According to r2SCAN+D3(BJ), LiCaSr in P4/nmm (remark: doubtful) has a density of states N(E) averaged over approximately EF ± 0.2 eV of 0.970 states/eV per atom. According to GGA-PBEsol, Y3AsS2 in P-3m1 has a density of states N(E) averaged over approximately EF ± 0.2 eV of 0.365 states/eV per atom, a polycrystalline shear modulus in the Voigt-Reuss-Hill approximation of 55.45 GPa, an aggregate Young's modulus Y (VRH) of 139.2 GPa, an elastic tensor component C11 of 164.7 GPa, an elastic tensor component C12 of 50.30 GPa and an elastic tensor component C13 of 70.21 GPa. At the AM05 level, FeAl in Pm-3m shows a density of states N(E) averaged over approximately EF ± 0.2 eV of 1.115 states/eV per atom, an average vF of 3.077 10⁵ m/s, a spin polarization ratio near the Fermi energy of -72.40 % and a highest spin moment of any atom of 0.750 μ_B. Experimentally, it has an ordered moment of 0 μB (for Fe). At the MS0 level, HgAg2GeS2Te2 in Fmm2 shows a density of states N(E) averaged over approximately EF ± 0.2 eV of 0.063 states/eV per atom. At the HISS level, GaIn3N3Sb in R3m shows a density of states N(E) averaged over approximately EF ± 0.2 eV of 0.141 states/eV per atom. According to r²SCAN, CeFe2Si2 in I4/mmm has a density of states N(E) averaged over approximately EF ± 0.2 eV of 1.002 states/eV per atom. At the r²SCAN level, Ti5W in R32 (on the lattice of WAl5) shows a density of states N(E) averaged over approximately EF ± 0.2 eV of 1.111 states/eV per atom. According to MN15-L, ZnSrLiF6 in P312 (-0.75% biaxial strain in the (0001) plane) has a density of states N(E) averaged over approximately EF ± 0.2 eV of 1.000 states/eV per atom. According to LDA, InZnMg2 in Cmmm (on the lattice of Mg2AuIn) has a density of states N(E) averaged over approximately EF ± 0.2 eV of 0.396 states/eV per atom. According to GGA-PBEsol, GaAgPd4P in P4/mmm has a density of states N(E) averaged over approximately EF ± 0.2 eV of 0.389 states/eV per atom, a polycrystalline shear modulus in the Voigt-Reuss-Hill approximation of 55.33 GPa, an aggregate Young's modulus Y (VRH) of 150.1 GPa, an elastic tensor component C11 of 234.4 GPa, an elastic tensor component C12 of 166.3 GPa and an elastic tensor component C13 of 128.1 GPa. At the WC level, RuGe2 in C2/m (at 15 GPa) shows a density of states N(E) averaged over approximately EF ± 0.2 eV of 0.198 states/eV per atom. At the HSE12s level, hcp Ag in P63/mmc (+4.5% shear strain between [0001] and [11-20]) shows a density of states N(E) averaged over approximately EF ± 0.2 eV of 0.252 states/eV per atom, an average vF of 14.67 10⁵ m/s, an energy difference ΔE with respect to the unstrained lattice of 1.602 meV per atom and a shear stress σs of 0.999 GPa. At the GGA-PBEsol level, K3ZnF6 in P-1 (+1.5% biaxial strain in the (001) plane) (remark: doubtful: a missing or small moment may come from starting with too little spin, or none) shows a density of states N(E) averaged over approximately EF ± 0.2 eV of 1.007 states/eV per atom. According to LDA, Ta3HfC4 in Cmmm has a density of states N(E) averaged over approximately EF ± 0.2 eV of 0.295 states/eV per atom. At the LAK level, Zn3AuPd2 in P4/mmm (at 5 GPa) shows a density of states N(E) averaged over approximately EF ± 0.2 eV of 0.297 states/eV per atom. At the LDA level, Pd2PtZr in P4/mmm shows a density of states N(E) averaged over approximately EF ± 0.2 eV of 0.222 states/eV per atom and an average vF of 3.381 10⁵ m/s. At the LAK level, TiLaP2 in R-3m (on the lattice of LaScP2) shows a density of states N(E) averaged over approximately EF ± 0.2 eV of 0.673 states/eV per atom and an average vF of 3.401 10⁵ m/s. According to rVV10, Ti3S3Se2Te in R3 (+3.6% uniaxial strain along [0001], other dimensions held) has a density of states N(E) averaged over approximately EF ± 0.2 eV of 0.370 states/eV per atom, an energy difference ΔE with respect to the unstrained lattice of 3.212 meV per atom and a uniaxial stress (+ tensile, − compressive) of 1.161 GPa. According to GGA-PBEsol, Nb2Ti2CN3 in Amm2 has a density of states N(E) averaged over approximately EF ± 0.2 eV of 0.726 states/eV per atom, a polycrystalline shear modulus in the Voigt-Reuss-Hill approximation of 159.7 GPa, an aggregate Young's modulus Y (VRH) of 403.7 GPa, a ν_VRH of 0.264, a polycrystalline longitudinal sound velocity of 8.584 km/s and a transverse elastic wave velocity in the polycrystal of 4.861 km/s. According to BEEF-vdW, RbSrMgIn in F-43m (on the lattice of BaSrMgIn) has a density of states N(E) averaged over approximately EF ± 0.2 eV of 0.944 states/eV per atom and an average vF of 4.105 10⁵ m/s. According to LDA, CuIrZrMg in F-43m has a density of states N(E) averaged over approximately EF ± 0.2 eV of 0.641 states/eV per atom and an average vF of 4.203 10⁵ m/s. At the LDA level, Sc3AsS2 in P-3m1 shows a density of states N(E) averaged over approximately EF ± 0.2 eV of 0.425 states/eV per atom. According to GGA-PBEsol, TaGe2 in P4/nmm has a density of states N(E) averaged over approximately EF ± 0.2 eV of 0.377 states/eV per atom, a directionally averaged bare plasma frequency of 4.270 eV, a Drude plasma frequency for light polarized in the basal plane of 4.911 eV, a free-carrier plasma energy in the c direction of 2.542 eV, a directionally averaged resistivity–mean free path product of 15.81 10⁻¹⁶ Ω m² and a ρ0λ within the basal plane of 11.85 10⁻¹⁶ Ω m². At the r²SCAN level, GaAl3As2Bi2 in P3m1 shows a density of states N(E) averaged over approximately EF ± 0.2 eV of 0.040 states/eV per atom.